LaS2 (Pnma) by MACE-MPA-0 (machine-learned potential) => atomic volume 23.2 Å³/atom [observed: volume = 22.93 Å³/atom (diffraction)]
Sc10HfZrAg8 (#139) by r2SCAN meta-GGA => atomic volume 20.6 Å³/atom
SrCaCo4Ga3B (C2) by MACE-MPA-0 (machine-learned potential) => atomic volume 16.9 Å³/atom
Sr2ZrO4 (Pbam) by rigid-ion Morse (force field) => atomic volume 15.4 Å³/atom
Ru3RhAl4 (#139) by r2SCAN meta-GGA => atomic volume 13.2 Å³/atom
CuGe4 (#152) by r²SCAN+rVV10 => atomic volume 17.7 Å³/atom
FeCoPt4Ni4 (#99) by r2SCAN meta-GGA => atomic volume 12.8 Å³/atom
MgCd5Y8Ag2 (I4/mmm) by PET-MAD-S 1.6 (machine-learned potential) => atomic volume 25.6 Å³/atom
Ta3WMo4Ru4Pt4 (#71) by r2SCAN meta-GGA => atomic volume 15.2 Å³/atom
Pd3Te2 (#63) by r2SCAN meta-GGA => atomic volume 19.8 Å³/atom
Ag2Al2Se3S (C2) by DFT (PBEsol) => atomic volume 23.1 Å³/atom
Mg3CdHgSeTe4 (#1) by r2SCAN meta-GGA => atomic volume 32.8 Å³/atom
RhIn2 (#189) by PET-OMAD-S (machine-learned potential) => atomic volume 18.6 Å³/atom
CaPt2Ga2 (P4/nmm) by r2SCAN meta-GGA => atomic volume 18.6 Å³/atom
Ti5CN4 (I4/mmm) by r2SCAN meta-GGA => atomic volume 9.6 Å³/atom
SrCa2Al (#99) by DFT (PBEsol) => atomic volume 35.0 Å³/atom